Simulation summary

Task: estimate the GGA-PBEsol result for Li substituting for Cu in YCu2Er (Fm-3m) (1 in 16).
Answer: electronic density of states near the Fermi level (within about 0.4 eV) 1.679 states/eV per atom, DOS spin polarization near EF -62.37 % and largest on-site spin moment 2.537 μ_B

Q: What does GGA-PBE give for cubic SrHfO3 (Pm-3m)?
A: The bulk modulus K is 162 GPa.

Q: What does SCAN give for Sc3Al2N5 (C2/m)?
A: The calculated maximum gap around the Fermi energy is 0.973 eV and the calculated energy of the lowest unoccupied state relative to the highest occupied state is 0.973 eV.

Q: What does PET-OMat-S (machine-learned potential) give for ordered HfGe0.5Si1.5N4 (Cm) (remark: doubtful: the cell and its end members may not have kept one structure)?
A: The ΔE_mix vs. Imm2 Ge3Si3N8 and Imm2 Hf3Si3N8 is 73.79 meV per atom.

Task: estimate the GGA-PBEsol result for a (0001) film of CaMg2Sb2 (~8 Å thick, outermost Mg replaced by Pb).
Answer: mean nearest-neighbour distance 3.094 Å, height difference Δz between the highest and lowest atoms 6.531 Å and separation between a replacement atom and the closest atom in the rest of the thin film 3.063 Å

Task: estimate the PET-MAD-S 1.6+D3(BJ) (machine-learned potential) result for a sheet of ordered GaTe0.5Se0.5 (R3m) (3L).
Answer: cleavage energy 0.32 J/m^2

Q: What does HSE06@PBE give for Br(Cl) in TlCl (Cmcm) (sublattice concentration 1/12)?
A: The calculated maximum gap around the Fermi energy is 3.076 eV and the calculated energy of the lowest unoccupied state relative to the highest occupied state is 3.076 eV.
In experiments on undoped TlCl (Pm-3m), the band gap is 3.2 eV (single crystal, luminescence excitation spectra).

Q: What does LDA give for Au3Li (Pm-3m) (remark: doubtful)?
A: The electronic density of states near the Fermi level (within about 0.4 eV) is 0.246 states/eV per atom.